SiMo4Ge7 (Pm, No. 6) | PET-OMAD-S (machine-learned potential) | incompressibility 170 GPa
Se (P3121) | DFT (PBE) (remark: doubtful: it relaxed to a cell whose proportions differ from the given one's by over 8%) | incompressibility 19 GPa; vs measured: Se (hexagonal, P3121): bulk modulus 7.9 GPa (piston displacement)
Ta3NbN4 (C2/c, No. 15) | PET-OMat-S (machine-learned potential) | incompressibility 344 GPa
sphalerite-type CdSe | r2SCAN+rVV10 | incompressibility 54 GPa; vs measured: CdSe (wurtzite, P63mc): bulk modulus 53 GPa
Ag3Co3Sn2 (P4mm, No. 99) | SevenNet-0 (machine-learned potential) | incompressibility 92 GPa
InN (F-43m, No. 216) | DFT-LDA | incompressibility 137 GPa; vs measured: InN (wurtzite, P63mc): bulk modulus 125 GPa (X-ray diffraction)
GaBi (P63/mmc, No. 194) | DFT (PBE) | incompressibility 44 GPa
PbGe2Te3 (P-3m1, No. 164) | DFT (PBE) | incompressibility 45 GPa